Calculated properties

With GFN1-xTB (tight binding), we obtain for zinc blende aluminium arsenide (+0.75% isotropic strain within the (110) plane) (remark: without LO-TO splitting) a top optical phonon of 333 cm-1. When unstrained AlAs (zinc blende, F-43m) is measured, the highest zone-centre phonon is 363 cm⁻¹ (Raman).

Calculations on hexagonal TiTaCo6 [P-6m2, hexagonal] with PBEsol (remark: without LO-TO splitting) yield a top optical phonon of 308 cm-1.

Calculations on KO [P63/mmc] with PBEsol (remark: without LO-TO splitting) yield a top optical phonon of 808 cm-1. In experiments on KO (Cmce), the highest zone-centre phonon is 762 cm⁻¹ (powder, Raman).

With PET-OMAD-S (machine-learned potential), we obtain for L10 NiCu (remark: without LO-TO splitting) a top optical phonon of 286 cm-1.